Calculated properties

| Crystal | Space group | System | Theory | Remark | Result | observed |
|---|---|---|---|---|---|---|
| MgZnO2 | Cm | -1% uniaxial strain along [100] | rigid-ion Morse (force field) | - | mean atomic volume 12 Å3/atom | - |
| zinc gallium sulfide | C2 | - | PBEsol | - | mean atomic volume 21 Å3/atom | - |
| aluminum orthotantalate | I-4m2 | - | vdW-DF2 | - | heat of formation -3.2 eV/atom | - |
| Ba2PbSnO6 | P4/mmm | - | PW91 | - | G_H 73.41 GPa; E_Hill 180.9 GPa; single-crystal elastic constant C11 235.6 GPa; single-crystal elastic constant C12 53.07 GPa; single-crystal elastic constant C13 51.53 GPa; single-crystal elastic constant C33 228.4 GPa | - |
| ordered Mg0.5Zn0.5CoF5 | C2 | - | SevenNet-0 (machine-learned potential) | - | mean atomic volume 13 Å3/atom | - |
| ordered SrZr0.5Ti0.5O3 | I4/m | -1.5% biaxial strain in the (110) plane | PBEsol | doubtful | hole conductivity effective mass (directional harmonic mean) 1.990 m0 | - |
| ordered Mg0.5Cd0.5Ga2O4 | F-43m | -1% biaxial strain in the (001) plane | GFN1-xTB (tight binding) | - | mean atomic volume 12 Å3/atom | - |
| chalcopyrite silver aluminum ditelluride | - | +1.5% biaxial strain in the (001) plane | PBE | - | ε_⊥ (normal to the (001) plane) -1.970 % | - |
| MgMn3S4 | P-3m1 | at 1.5 GPa | SevenNet-l3i5 (machine-learned potential) | - | mean atomic volume 17 Å3/atom | - |
| ordered In0.8Al0.2P | Imm2 | - | PBE | - | computed band gap 0.9 eV | In0.8Al0.2P (P63mc): band gap = 1.8 eV (nanostructure, 300 K, broad cathodoluminescence peak assigned to the shell) |
| TiSn2S6 | P-3m1 | on the lattice of TiSn2Se6 | HSE06 | - | computed min. direct gap 1.402 eV | - |
| SnBiSbSe4 | - | sheet | HSE06@PBE | doubtful | E_vac − E_CBM 4.9 eV | - |
| ordered Zn0.25Cd0.75Te | P-43m | -2.4% uniaxial strain along [110] | HSE03 | - | computed min. direct gap 1.626 eV | - |
| NiAs-type molybdenum mononitride | P6_3/mmc | at 2.5 GPa | PET-OMat-S (machine-learned potential) | - | mean atomic volume 10 Å3/atom | MoN (P63mc) at ambient pressure: volume = 10.01 Å³/atom (diffraction) |
| elemental tantalum | Im-3m | at 8 GPa | PBE | - | near-Fermi-level density of states (DOS, window half-width ≈ 0.2 eV) 1.278 states/eV per atom; mean Fermi velocity ⟨v_F⟩ 6.238 10⁵ m/s | - |
| ordered GeS0.5Se0.5 | - | ultrathin sheet, +2% biaxial strain in its plane | HSE06 | - | valence band maximum below the vacuum level 4.9 eV | - |
| Sn3Se2Te | P-3m1 | +0.75% biaxial strain in the (0001) plane | SevenNet-0 (machine-learned potential) | - | energy relative to the unstrained structure 0.420 meV/atom; average in-plane stress (σ_xx + σ_yy)/2 (tensile > 0) 0.297 GPa | - |
| HfTa2C3 | Cmmm | - | LDA | - | computed band gap 0.0 eV | - |
| SrMnOS | Pmmm | - | PBE | - | near-Fermi-level density of states (DOS, window half-width ≈ 0.2 eV) 0.315 states/eV per atom; mean Fermi velocity ⟨v_F⟩ 3.959 10⁵ m/s; spin polarization P close to the Fermi level -38.89 %; max. atomic spin moment m_s 3.672 μ_B | - |
| Na2Mn3VO8 | R-3m | at 4 GPa | PBEsol | - | computed band gap 0.0 eV | - |
| anhydrous magnesium chloride | P4_2/mnm | +1% biaxial strain in the (001) plane | PBEsol+D3 | - | mean atomic volume 21 Å3/atom | unstrained MgCl2 (P-3m1): volume = 22.68 Å³/atom (diffraction) |
| Sr2ZrPbO6 | P4mm | - | SevenNet-0 (machine-learned potential) | - | incompressibility 104 GPa | - |
| stannite Cu2ZnGeTe4 | - | +2% biaxial strain in the (100) plane | PET-OMat-S (machine-learned potential) | - | energy relative to the unstrained structure 3.876 meV/atom; average in-plane stress (σ_xx + σ_yy)/2 (tensile > 0) 1.096 GPa | - |
| cubic PbMoO3 | - | at 2 GPa | PBEsol | - | cell length a 3.962 angstrom; mass density 9.374 g/cm^3; ⟨d_NN⟩ 2.145 angstrom; smallest first-neighbour distance of oxygen 1.981 angstrom; distance from O to its farthest first-shell neighbor 1.981 angstrom; volumetric strain -0.938 % | PbMoO3 (Pm-3m) at ambient pressure: a = 3.999 Å (neutron powder diffraction at room temperature) |